[PBEsol] ordered GaSe0.5S0.5 (No. 31), (100) facet, film thickness 7.5 Å: ionization potential = 5.7 eV
[PW91] Si2CGe (No. 160), (11-20) facet, film thickness 3.5 Å: ionization potential = 4.9 eV
[r2SCAN] YTh3 (No. 221), Va_Th^{0} defect, 32-atom simulation cell: mean outward shift of the defect site's first shell of neighbours = 0.005 Å, largest shift of a host atom = 0.033 Å
[PBE] NiAg (No. 187), (11-20) facet, film thickness 5.5 Å: surface energy = 1.1 J/m²
[MACE-MPA-0 (machine-learned potential)] SnSi2 (No. 139), (110) facet, film thickness 9.4 Å: surface energy = 0.5 J/m²
[PBEsol] Ru2FeSn (No. 225), (110) facet, film thickness 6.5 Å: density of states within about 0.2 eV of the Fermi level = 1.081 states/eV per atom, spin polarisation near the Fermi level = 10.52 %, largest spin moment on one atom = 2.961 μB
[BLYP] W3Mo5 (Pmmm): density of states within about 0.4 eV of the Fermi level = 0.610 states/eV per atom
[PBEsol] ordered GaAs0.25Sb0.75 (No. 8), (010) facet, film thickness 4.3 Å: ionization potential = 4.9 eV
[PBE] tantalum(V) oxide (Ta2O5) (No. 59), Mo_Ta defect, 25% Mo doping (remark: doubtful: the moment doesn't fit the electron count, so bands are partly filled on this k-mesh): net spin moment of the cell = 0.796 μB, largest spin moment on one atom = 0.645 μB
[PBEsol] L10 NiCu, (110) facet, film thickness 7.0 Å: mean distance to the nearest neighbour = 2.425 Å, distance between the film's outermost nuclei = 5.235 Å, shortest distance between two atoms = 2.401 Å
[PBEsol] ordered PbSe0.75S0.25 (No. 221): highest zone-centre vibration of the computed cell = 97.86 cm⁻¹
[HSE06+D3(BJ)] LaSO (Cmce): theoretical band gap = 2.5 eV [expt.: optical gap 2.56 eV (the onset of absorption within the sulphur pairs, at an unstated temperature, by diffuse reflectance, on a powder)]
[PBE] ordered Cd0.8Zn0.2Te (No. 44), (100) facet, film thickness 4.6 Å: electron affinity = 3.4 eV
[PBEsol] Pb6S5Se (P-3m1): shear modulus (Hill average) = 32.46 GPa, Young's modulus (Hill average) = 82.23 GPa, elastic constant C11 = 100.0 GPa, elastic constant C12 = 30.27 GPa, elastic constant C13 = 45.83 GPa
[RPBE] TiNbSi4 (No. 51), Ga_Si defect (site 1 of 4), 12.5% Ga doping (remark: doubtful: the average over energy may be far from the value at the Fermi level itself, and can even change the other way): density of states within about 0.4 eV of the Fermi level = 0.315 states/eV per atom
[PBEsol] Cs2Pd2PtS4 (No. 69): mean distance from Pd to its 4 nearest neighbours = 2.345 Å
[r2SCAN] α-NiS (P63/mmc), (10-10) surface, 14.9 Å film (remark: doubtful: it includes the strain energy of another functional's geometry): surface energy = 0.6 J/m²
[LDA] ordered SnSe0.5Te0.5 (No. 166), (11-20) facet, film thickness 8.8 Å (remark: doubtful: it includes the strain energy of another functional's geometry): surface energy = 0.4 J/m²
[PBE] ZrTaNb2N4 (P3m1), (11-20) surface, 7.5 Å film: density of states within about 0.2 eV of the Fermi level = 0.621 states/eV per atom
[PBE+U] ordered Hf0.5Ti0.5O2 (No. 4), (100) facet, film thickness 4.9 Å: theoretical smallest direct gap = 2.898 eV
[PBEsol] CoFe (No. 123), -3.6% biaxial strain in the (001) plane: lattice constant a = 2.698 Å, lattice constant c = 2.940 Å
[PET-OMAD-S (machine-learned potential)] In2Ga2P3As (R3m): volume = 23 Å³ per atom
[PBEsol] Cu2SeBr (No. 160): lattice constant a = 3.855 Å, lattice constant c = 19.52 Å
[PW91] vanadium disilicide (VSi2), slab cut parallel to the (0001) plane, roughly 8 Å in thickness, outermost V sites occupied by Ta: work function = 3.9 eV